Simulation summary

formula	symmetry	system	method	remark	result	measured
trigonal ordered Ge₀.₆₂₅Si₀.₃₇₅	P3m1, trigonal	Ge-site As (site 2 of 5), on 1 of 20 sublattice sites	LDA	-	substitution energy 0.44 eV	-
Be12Ta	C2/m	neutral Be vacancy (12-fold site), 26-atom cell, Be-rich	revPBE	doubtful: it includes the strain energy of another functional's geometry	defect formation energy 1.81 eV	-
orthorhombic AlGaB₂N₄	Amm2, orthorhombic	-	PET-MAD-S 1.6+D3(BJ) (machine-learned potential)	-	bulk modulus 278 GPa	-
hexagonal HfMoN₂	P6̄m2, hexagonal	(112̄0) slab, film thickness 4.4 Å	PET-OMat-S (machine-learned potential)	-	surface energy 1.85 J/m2	-
tetragonal PdNi₂	I4/mmm, tetragonal	Ni-site Au, on 1 of 18 sublattice sites	r2SCAN	-	density of states within about 0.4 eV of the Fermi level 1.111 states/eV per atom; spin polarisation near the Fermi level -70.45 %; net spin moment of the cell 15.56 μB; largest spin moment on one atom 0.871 μB	-
orthorhombic MgCuAg	Imma, orthorhombic	-	PET-OMat-S (machine-learned potential)	-	energy of formation -0.09 eV/atom	-
Al₂In₃GaSe₆	-	atomically thin sheet	r2SCAN	doubtful	electron affinity 3.89 eV	-
zircon-type ScPO₄	-	-	PBE	-	volume 10.8 Å³/atom	volume = 10.50 Å³/atom (diffraction)
PtS2	P-3m1	sheet, 3 layers	PBE	-	ionization energy 5.22 eV	-
antifluorite Mg₂Ge	Fm3̄m, cubic	-	PET-MAD-S 1.6 (machine-learned potential)	-	bulk modulus 55 GPa	bulk modulus = 54.6 GPa (single crystal, from measured single-crystal elastic constants)
rhombohedral Cd₂AsCl	R3m, rhombohedral	(112̄0) slab, film thickness 8.8 Å	PBE	-	computed smallest direct gap 0.898 eV	-
perovskite YMnO₃	-	(100) slab, film thickness 8.4 Å	SevenNet-0 (machine-learned potential)	-	surface energy 0.99 J/m2	-
rhombohedral ordered Mg₀.₅Cd₀.₅Se	R3m, rhombohedral	(112̄0) slab, film thickness 6.5 Å	PBE	-	electron affinity 3.87 eV	-
cubic AlAs	-	(110) slab, film thickness 4.1 Å	PBE	-	mean distance to the nearest neighbour 2.414 Å; distance between the film's outermost nuclei 2.484 Å; shortest distance between two atoms 2.414 Å	-
Na2MnCl4	Pbam	-	PBEsol	-	largest spin moment on one atom 4.298 μB	-
hexagonal BaAlBO₃F₂	P6̄2c, hexagonal	Ba-site La, 16.7% La-doped	PBE0	-	computed widest gap near the Fermi level 7.411 eV; computed gap between filled and empty levels 1.567 eV; net spin moment of the cell 1 μB; largest spin moment on one atom 0.643 μB	undoped BaAlBO3F2 (P-62c): optical gap = 7.52 eV (UV absorption edge)
InBP2	R3m	Si substituting for In, 1 in 7	LDA	doubtful: it includes the strain energy of another functional's geometry	substitution energy -0.75 eV	-
beta-MnB	-	(001) slab, film thickness 8.1 Å	MACE-MPA-0 (machine-learned potential)	-	surface energy 3.00 J/m2	-
Ag2CuIn	P3m1	-	PBE	-	density of states within about 0.2 eV of the Fermi level 0.273 states/eV per atom; mean Fermi velocity 10.74 10⁵ m/s	-
TaSTe	F-43m	(001) surface, 5.3 Å film	PBE	-	computed band gap 0.00 eV	-
Zn2SnO4	Pbam	-	RPBE	doubtful: it includes the strain energy of another functional's geometry	energy of formation -1.32 eV/atom	-
RhB	P63/mmc	S substituting for B, 1 in 16	MACE-MPA-0 (machine-learned potential)	-	substitution energy 1.71 eV	-
WMoSi4	Cmme	(110) surface, 3.9 Å film	PBE	-	density of states within about 0.2 eV of the Fermi level 0.640 states/eV per atom	-
ThGe₂	-	slab model of the (001) surface, ca. 10 Å thick, outermost thorium exchanged for hafnium	PBEsol	-	mean distance to the nearest neighbour 2.698 Å; height between the outermost atoms 8.065 Å; distance from a replaced site to the nearest atom of the rest of the film 2.753 Å	-
orthorhombic ordered W₀.₅Mo₀.₅	Imma, orthorhombic	(001) slab, film thickness 13.3 Å	PBE	-	surface energy 3.06 J/m2	-
Mg4ZnO5	I4/mmm	-	PBEsol	-	energy of formation -2.54 eV/atom	-
Sc2Bi2As3I3	C2/m	sheet, 1 layer	PBE+D3(BJ)	-	cleavage energy 0.44 J/m2	-
HfPtGe2	Pmn21	(100) surface, 5.8 Å film	PBEsol	doubtful: it includes the strain energy of another functional's geometry	surface energy 1.62 J/m2	-
rhombohedral In₃Ga₃PAs₅	R3, rhombohedral	neutral P antisite on the In site (site 2 of 3), 24-atom simulation cell	PBEsol	-	mean outward shift of the defect site's first shell of neighbours -0.098 Å; largest shift of a host atom 0.146 Å	-
TaC	-	(110) film, about 9 Å thick, with V for the outermost Ta	PBEsol	-	work function 4.46 eV	-
rhombohedral Sb₂Se₂Te	R3̄m, rhombohedral	atomically thin sheet, 2L	PBE+D3(BJ)	-	cleavage energy 0.43 J/m2	-
monoclinic ordered Hf₀.₅Zr₀.₅Se₂	C2/m, monoclinic	atomically thin sheet, 1-layer slab	PBE0@PBE	-	computed band gap 1.85 eV	-